Calculations on MoTiSi₄ (Amm2) with GGA-PBE yield an average volume per atom of 14.3 Å³ per atom.
Calculations on NbHfSi₂O₈ (P2) with r²SCAN yield an average volume per atom of 10.8 Å³ per atom.
Calculations on ordered Ta₀.₅Nb₀.₅Ru (P4/mmm) (under biaxial strain of +2.25% in the (001) plane) with PET-OMAD-S (machine-learned potential) yield an average volume per atom of 15.7 Å³ per atom.
With PET-OMat-S (machine-learned potential), we obtain for GeSi₅C₆ (P3m1) an average volume per atom of 10.8 Å³ per atom.
With r²SCAN, we obtain for hcp Hf (P63/mmc) an average volume per atom of 22.2 Å³ per atom. Experimentally, it has a volume of 22.38 Å³/atom (diffraction).
With LDA, we obtain for ScYAl2O6 (P-3m1) (at 10 GPa) an average volume per atom of 10.2 Å³ per atom.
Calculations on FeCo₃ (Pm3̄m) with r²SCAN yield an average volume per atom of 11.0 Å³ per atom.
With PET-OMAD-S (machine-learned potential), we obtain for ilmenite-type ZnGeO₃ (R3̄) an average volume per atom of 9.9 Å³ per atom.
Calculations on cubic AlF₃ (+1.5% axial strain in the [001] direction) with SCAN yield an average volume per atom of 11.7 Å³ per atom. Experiment gives unstrained AlF3 (R-3c) a volume of 10.92 Å³/atom (diffraction).
With LDA, we obtain for MoWTa (Fmm2) (under biaxial strain of +0.8% in the (001) plane) an average volume per atom of 16.0 Å³ per atom.
With GGA-PBEsol, we obtain for BZT (Ta₂ZnBa₃O₉) an average volume per atom of 13.6 Å³ per atom.
Calculations on fluorite-type CoSi₂ (Fm3̄m) (-0.5% axial strain in the [111] direction) with GGA-PBE yield an average volume per atom of 12.8 Å³ per atom. In experiments on unstrained CoSi2 (Fm-3m), the volume is 12.87 Å³/atom (diffraction).
With LDA, we obtain for CdCl₂ (R3̄m) (-2% axial strain in the [112̄0] direction) an average volume per atom of 22.8 Å³ per atom. As measured, unstrained CdCl2 (R-3m) has a volume of 24.94 Å³/atom (diffraction).
Calculations on In2AlP2Sb (Imm2) (-3% biaxial strain in the (001) plane) with WC yield an average volume per atom of 26.1 Å³ per atom.
With GGA-PBEsol, we obtain for InGaAl2O6 (P-3m1) an average volume per atom of 10.3 Å³ per atom.
With CHGNet 0.3.0 (machine-learned potential), we obtain for MoNb₅N₆ (P6̄m2) (under biaxial strain of -2% in the (0001) plane) an average volume per atom of 10.6 Å³ per atom.
Calculations on TeGeO₄ (Cmmm) with GGA-PBEsol yield an average volume per atom of 11.9 Å³ per atom.
With PET-OMat-S (machine-learned potential), we obtain for ZrHf₂C₃ (Cmcm) (under biaxial strain of -1.6% in the (001) plane) an average volume per atom of 12.4 Å³ per atom.
Calculations on Pd3Nb2S8 (Pbam) (-1.5% biaxial strain in the (001) plane) with GGA-PBE yield an average volume per atom of 21.0 Å³ per atom.
Calculations on AlLaSc₂O₆ (R3) with GGA-PBEsol yield an average volume per atom of 11.9 Å³ per atom.
Calculations on KLiNb2O6 (R3m) with GGA-PBE yield an average volume per atom of 17.1 Å³ per atom.
With PET-OMat-S (machine-learned potential), we obtain for Cu₂CaSi₂ (I4/mmm) (under 2 GPa pressure) an average volume per atom of 15.9 Å³ per atom. In the lab, Cu2CaSi2 (I4/mmm) at ambient pressure shows a volume of 16.32 Å³/atom (diffraction).
Calculations on ZnPdMg₂ (P4/mmm) (-1% axial strain in the [110] direction) with GGA-PBEsol yield an average volume per atom of 16.2 Å³ per atom.
Calculations on MoW₃Se₆Te₂ (P3m1) with PBE+D3(BJ) yield an average volume per atom of 20.9 Å³ per atom.
Calculations on NbZrN₂ (P6̄m2) (+3.6% axial strain in the [112̄0] direction) with GGA-PBE yield an average volume per atom of 11.6 Å³ per atom.
With r²SCAN, we obtain for TlTaS3 (Pnma) an average volume per atom of 23.8 Å³ per atom. Experimentally, it has a volume of 22.97 Å³/atom (diffraction).
Calculations on In2SbAs (P-4m2) (at 4 GPa) with PET-OMat-S (machine-learned potential) yield an average volume per atom of 30.5 Å³ per atom.
With GFN1-xTB (tight binding), we obtain for TiC (P6₃/mmc) an average volume per atom of 11.6 Å³ per atom. Experimentally, TiC (Fm-3m) has a volume of 10.13 Å³/atom (diffraction).
Calculations on Au₂KBr₃ (Cmcm) with PET-OMAD-S (machine-learned potential) yield an average volume per atom of 34.0 Å³ per atom.
Calculations on GaAlPAs (Pmc2₁) with GFN1-xTB (tight binding) yield an average volume per atom of 22.2 Å³ per atom.
With r²SCAN, we obtain for Mo₃Nb₂ZrN₆ (P3m1) an average volume per atom of 10.6 Å³ per atom.
Calculations on TiHfSrBaO₆ (Pmmm) (-0.75% axial strain in the [001] direction) with GGA-PBE yield an average volume per atom of 13.6 Å³ per atom.